We ran PBEsol on orthorhombic HgCs2GeCl6 (space group Amm2, No. 38) (uniaxial strain ε = +1.5% along [001]) and found that its volume is 30 Å3/atom. We ran PBE on rock-salt zinc oxide (initial structure: rock salt) and found that its volume is 10 Å3/atom. When ZnO (P63mc) is measured, the volume is 11.90 Å³/atom (298 K, diffraction). We ran PBE+U on trigonal Fe2CaSi2O8 (space group P-3c1, No. 165) and found that its volume is 14 Å3/atom. We ran AM05 on CuAu-ordered Ga0.5Al0.5N (space group P-4m2, No. 115) and found that its volume is 11 Å3/atom. We ran PBE on tetragonal Hf3GeO8 (space group P4/mmm, No. 123) and found that its volume is 11 Å3/atom. We ran SevenNet-l3i5 (machine-learned potential) on Ta3NbTi2C6 (space group Pm) (+2.25% biaxial strain in the (001) plane) and found that its volume is 11 Å3/atom. When HfZr2TiSi8 (space group Amm2) is calculated with PBEsol, the volume is 16 Å3/atom. When monoclinic Ti2WHfSi4 (space group Pm, No. 6) is calculated with PET-MAD-S 1.6 (machine-learned potential), the volume is 15 Å3/atom.